Simulation summary

compound & symmetry & case & lab value & functional & mean atomic volume [Å³ per atom] \\
\hline
ScP$_3$O$_9$ & Cc & - & ScP3O9 (I-43d): volume 14.33 Å³/atom (diffraction) & r²SCAN+rVV10 & 12.9 \\
CoInO$_3$ & R3c & without spin polarization & - & DFT-PBE & 10.5 \\
IrSbTe & Pca2$_1$ & - & - & DFT-r2SCAN & 22.4 \\
La$_4$SbTe$_7$ & P$\bar{4}$m2 & - & - & DFT-r2SCAN & 32.1 \\
CaEu$_4$N$_3$ & R3m & - & - & DFT-r2SCAN & 22.6 \\
ZrTeI & P-1 & - & - & DFT-r2SCAN & 34.5 \\
Sr$_2$YPO$_6$ & Fm$\bar{3}$m & - & - & DFT-r2SCAN & 12.1 \\
RbKO & Pnma & - & - & DFT-r2SCAN & 21.3 \\